DFT results

Mn2WB4 (010) [Immm], 4.6-Å-thick slab by PBE -> work function 5.03 eV
ZnCd3Mg2O6 [C2/m] by AM05 -> me* 0.17 m_0
Cu2WS4 [P-42m], sheet, 1 layer by optB88-vdW -> E_vac − E_VBM 5.94 eV
Rh, (0001) film, about 11 Å thick, with Co for the outermost Rh by PBE -> work function 4.70 eV
RuCoSi2, (001) film, about 9 Å thick, with Ni for the outermost Ru by PBEsol -> average DOS within approximately ±0.2 eV of the Fermi level 0.689 states/eV per atom
TiTaCN [R3m], (11-20) surface, 6.1 Å film by r2SCAN -> work function 3.78 eV
HfZr2CN2 [P3m1], neutral N vacancy (next to 3 Hf and 3 Zr), 24-atom cell, from the pure elements by SevenNet-l3i5 (machine-learned potential) -> formation energy 3.47 eV
Sb2S3 (antimony trisulfide) [C2/m] by PBE+D3(BJ) -> atomic volume 23.8 Å3/atom [measured: Sb2S3 (Pnma): volume 24.37 Å³/atom (diffraction)]